tetragonal silver indium selenide, (110) surface, film thickness 13.1 Å / DFT (PBEsol) / electron affinity 4.63 eV
3C-silicon carbide, (110) surface, slab thickness 4.6 Å, H-passivated / r2SCAN meta-GGA / electron affinity 2.32 eV
orthorhombic YScInN3 (Imm2, no. 44), (010) surface, film thickness 7.0 Å / r²SCAN+rVV10 / electron affinity 2.43 eV
galena (lead sulfide), (001) surface, film thickness 12.0 Å / r2SCAN meta-GGA / electron affinity 2.98 eV [expt.: PbS (Fm-3m): electron affinity 4.6 eV (300 K)]
ferroelectric lithium niobate, (11-20) surface, film thickness 5.2 Å / DFT (PBE) / electron affinity 3.40 eV [expt.: LiNbO3 (R3c): electron affinity 1.5 eV]
LaYO3 (P3m1), (11-20) surface, 3.8 Å film / DFT (PBE) / electron affinity 1.51 eV
Na3As-type sodium antimonide, (0001) surface, film thickness 4.7 Å / HSE06 hybrid DFT / electron affinity 1.96 eV [expt.: Na3Sb (hexagonal, P63/mmc): electron affinity 2.5 eV (n-type)]
rhombohedral LiBiO3 (lithium bismuthate) (R-3c, no. 167), (11-20) surface, film thickness 10.8 Å / DFT-LDA / electron affinity 7.46 eV
BiSb5Se9, two-dimensional (2D) nanosheet / PBE+D3(BJ) / electron affinity 4.82 eV
tetragonal ordered Cs0.5Li0.5Br (P4/nmm, no. 129), (100) surface, film thickness 15.7 Å / DFT (PBE) / electron affinity 1.73 eV
HfTiO4 (Pc), (010) surface, 14.2 Å film / DFT (PBE) / electron affinity 4.82 eV
orthorhombic Hg2ZnTe3 (Imm2, no. 44), (010) surface, film thickness 13.8 Å / DFT (PBEsol) / electron affinity 4.53 eV
InAlSb2 (R3m), (11-20) surface, 9.1 Å film / DFT (PBE) / electron affinity 3.89 eV
monoclinic ordered GeS0.25Se0.25Te0.5 (Pm, no. 6), two-dimensional (2D) nanosheet, 2-layer slab / DFT-LDA (remark: doubtful) / electron affinity 4.49 eV
hexagonal WS2 (tungsten disulfide) (P63/mmc, no. 194), two-dimensional (2D) nanosheet, 4-layer slab / rev-vdW-DF2 / electron affinity 4.19 eV [expt.: WS2 (R3m): electron affinity 3.62 eV (film, 1 layer, inverse photoemission with UPS)]
orthorhombic GaAl2As3 (Imm2, no. 44), (010) surface, film thickness 18.3 Å / SCAN / electron affinity 4.15 eV
rhombohedral ordered Ge0.75Si0.25 (R3m, no. 160), (11-20) surface, slab thickness 12.0 Å, H-passivated / DFT (PBE) / electron affinity 3.61 eV
monoclinic Al5InP3As3 (Cm, no. 8), (010) surface, film thickness 12.0 Å / DFT (PBEsol) / electron affinity 4.42 eV
α-tin (Fd-3m, no. 227), (111) surface, slab thickness 15.1 Å, H-passivated / revPBE+D3(BJ) / electron affinity 4.45 eV
stishovite (silica), (100) surface, film thickness 6.3 Å / r2SCAN meta-GGA / electron affinity 3.64 eV [expt.: SiO2 (phase not stated): electron affinity 0.9 eV]
ordered W0.5Mo0.5O2, two-dimensional (2D) nanosheet / HSE06 hybrid DFT / electron affinity 5.53 eV
2H-zinc sulfide, (11-20) surface, film thickness 7.7 Å / r2SCAN meta-GGA / electron affinity 3.21 eV [expt.: ZnS (zincblende, F-43m): electron affinity 3.9 eV]
4H-tin disulfide, two-dimensional (2D) nanosheet, 2-layer slab / revPBE+D3(BJ) (remark: doubtful) / electron affinity 5.49 eV [expt.: SnS2 (P-3m1): electron affinity 4.16 eV (single crystal, 300 K, slight surface contamination, possible band bending, XPS and IPES)]
zinc blende aluminum arsenide, (110) surface, film thickness 10.0 Å / HSE06@PBE / electron affinity 4.36 eV [expt.: AlAs (zincblende, F-43m): electron affinity 3.5 eV (298 K)]
2H-aluminum nitride, (11-20) surface, film thickness 9.3 Å / HSE06 hybrid DFT / electron affinity 2.47 eV [expt.: AlN (P63mc): electron affinity 1.9 eV]
AlGa5Se6, two-dimensional (2D) nanosheet / LAK (remark: doubtful) / electron affinity 3.36 eV
tetragonal ordered Hf0.5Zr0.5O2 (I-4m2, no. 119), (100) surface, film thickness 6.0 Å / DFT (PBE) / electron affinity 2.93 eV
orthorhombic Sb2Se3 (antimony selenide) (Pnma, no. 62), two-dimensional (2D) nanosheet, 2-layer slab / HSE06@PBE / electron affinity 4.04 eV [expt.: Sb2Se3 (Pnma): electron affinity 4.15 eV]
hexagonal KSrCO3F (P-6m2, no. 187), (11-20) surface, film thickness 13.1 Å / HSE06@PBE / electron affinity 1.52 eV
tetragonal CuTlSe2 (I-42d, no. 122), (110) surface, film thickness 8.3 Å / HSEsol / electron affinity 4.75 eV
HfTiS4 (Cmmm), (010) surface, 12.6 Å film / HSE06 hybrid DFT / electron affinity 5.98 eV
orthorhombic Zn3SSe2 (Cmc21, no. 36), (100) surface, film thickness 17.6 Å / DFT (PBEsol) / electron affinity 3.90 eV